DFT results

1. Sc2IF5 (Pbam): r2SCAN meta-GGA total magnetic moment per atom 0.00 μ_B/atom
2. Ba2BiZnO6 (Fm-3m): r2SCAN meta-GGA maximum local magnetic moment 0.15 μB, J_s 0.08 T, absolute spin polarisation at the Fermi level 81 %, FM stabilisation energy against the most favourable competing order 18 meV per magnetic atom
3. Al2VTi (I4/mmm): r2SCAN meta-GGA mean energy for a set of vacant lattice sites 2.00 eV
4. WOs3Ir3 (P63/m): r2SCAN meta-GGA crystal density 22.11 g/cc, E_compound − E_competing phases 26 meV atom⁻¹, cohesive energy 7.86 eV atom⁻¹, N(E_F) 0.49 per eV per atom
5. GeSi2O6 (C2): r2SCAN meta-GGA r2SCAN high-frequency relative permittivity 2.55
6. TlV3O8 (P21/m): r2SCAN, with faces that a learned potential relaxed and DFT didn't formation energy of a 5 nm nanoparticle from MLIP-relaxed slabs (no DFT relaxation) -2.288 eV atom⁻¹
7. Ra2P (R-3m): r2SCAN+D4 energy of exfoliation 31.4 meV/Å², exfoliation energy E_exf (dispersion term omitted) 28.3 meV/Å²
8. Ge9Te2 (P-4m2): r2SCAN+rVV10 formation energy per atom 0.01 eV atom⁻¹
9. Y2Ba3O6(001) surface (I4/mmm): the study of adsorption in HSE06 (starting from r2SCAN's structures) energy of adsorption of CO from the Heyd–Scuseria–Ernzerhof (HSE06) functional -1.09 eV
10. Cu3Te (Pmmn): r2SCAN meta-GGA calculated VBM–CBM gap 0.00 eV
11. Ga4BeP4Se (Pmn2_1): r2SCAN meta-GGA calculated VBM–CBM gap 1.88 eV
12. GaTa3Ge4As (C2): r2SCAN meta-GGA compression modulus 161 GPa
13. NiLaSi (I4_1md): r2SCAN meta-GGA crystal density 6.11 g/cc, E_compound − E_competing phases 26 meV atom⁻¹, cohesive energy 5.15 eV atom⁻¹, N(E_F) 0.80 per eV per atom
14. half-Heusler PdYSb: r2SCAN meta-GGA total magnetic moment per atom 0.00 μ_B/atom
15. vaterite CaCO3 (C2/c): HSE06 hybrid DFT calculated direct band gap 7.11 eV
16. Lu2Te3 (C2/m): HSE06 hybrid DFT calculated direct band gap 1.95 eV, calculated SOC-corrected band gap 1.00 eV
17. ThY2CsAs2Te2(0001) surface (R-3m): r2SCAN meta-GGA surface energy σ 0.37 J/m^2
18. Cu2SiSe3 (Imm2), H interstitial defect: the study of a defect (r2SCAN, against HSE06's band edges) ΔH_f of the defect at E_F = E_VBM + E_g/2 in its most favorable growth limit 1.59 eV
19. SrSiO4H2 (P2_12_12_1): r2SCAN meta-GGA volume per atom 10.9 Å^3/atom
20. Sr9C28O6 (P-3): r2SCAN+rVV10 crystal density 3.92 g/cc, E_compound − E_competing phases 67 meV atom⁻¹, cohesive energy 6.65 eV atom⁻¹, N(E_F) 0.24 per eV per atom
21. TiSc2O5 (Pnma): HSE06 hybrid DFT calculated direct band gap 4.95 eV, crystal density 4.08 g/cc, E_compound − E_competing phases 64 meV atom⁻¹
22. VSbO5 (P2_1/c): r2SCAN+rVV10 crystal density 5.57 g/cc, E_compound − E_competing phases 31 meV atom⁻¹, cohesive energy 5.12 eV atom⁻¹
23. LiFe2Ir4Ga (I41/amd), (101) surface: r2SCAN meta-GGA E_vac − E_F 4.61 eV
24. ReMoB4 (P-6m2): r2SCAN meta-GGA compression modulus 324 GPa
25. Cu2Pd2Er5(109) surface (I4/mmm): r2SCAN meta-GGA surface energy σ 1.18 J/m^2
26. SbPO4 (P21/m): r2SCAN+rVV10 compression modulus 46 GPa [lab value: bulk modulus = 36 GPa (monoclinic layered, 300 K, high-pressure powder XRD)]
27. Mo3NbO11 (P2_1/m): r2SCAN+U+rVV10 formation energy per atom -2.11 eV atom⁻¹
28. Ga4As2O9 (Pmna): r2SCAN meta-GGA elastic shear modulus 59 GPa, Young's modulus E 153 GPa
29. TaAlO4 (Cmmm): r2SCAN meta-GGA total magnetic moment per atom 0.00 μ_B/atom
30. K5TeSe2 (I4/m): r2SCAN meta-GGA elastic shear modulus 11 GPa, Young's modulus E 28 GPa
31. Ti4Li2N5 (P-3m1): r2SCAN meta-GGA elongation of the Wulff shape 1, degree of flatness of the equilibrium particle shape 4.83, dominant facet family's share of the equilibrium crystal shape (ECS) area 63 %, surface energy weighted by Wulff facet area fractions 0.55 J/m^2, ΔE_f (5 nm particle) -1.545 eV atom⁻¹, sphericity of the Wulff shape 0.61
32. CeBa2O4 (Pbam): r2SCAN meta-GGA compression modulus 94 GPa